Computed values

PaUW₂B₆ (P6̄m2, No. 187); DFT-PBE; atomic volume 12 Å³/atom
Cs₂Cu₂TiSe₄ (P4₂/mcm, No. 132); r2SCAN+rVV10; atomic volume 27 Å³/atom; vs measured: volume = 27.08 Å³/atom (153 K, diffraction)
LaBeH₅ (Imm2, No. 44); DFT (r2SCAN); atomic volume 9 Å³/atom
LiHfPd2Sb2 (I-42d); DFT-PBE; atomic volume 21 Å³/atom
Cs₂LiAlF₆ (P3̄m1, No. 164); DFT-PBE; atomic volume 18 Å³/atom
Rh₂MnSb (I4/mmm, No. 139); DFT-PBE; atomic volume 16 Å³/atom
AlSi₂O₅F (P1, No. 1); DFT (r2SCAN); atomic volume 12 Å³/atom
RhPS (Pca21); r2SCAN+rVV10; atomic volume 15 Å³/atom
Na₅Co₇F₂₄ (P1̄, No. 2); r2SCAN+U; atomic volume 12 Å³/atom
BeTe (F4̄3m, No. 216); hybrid DFT (HSE06); atomic volume 22 Å³/atom
Tb4Nb2O11 (P2); DFT-PBE; atomic volume 14 Å³/atom
La2O2Se (P-3m1); DFT (r2SCAN); atomic volume 21 Å³/atom; vs measured: volume = 20.44 Å³/atom (diffraction)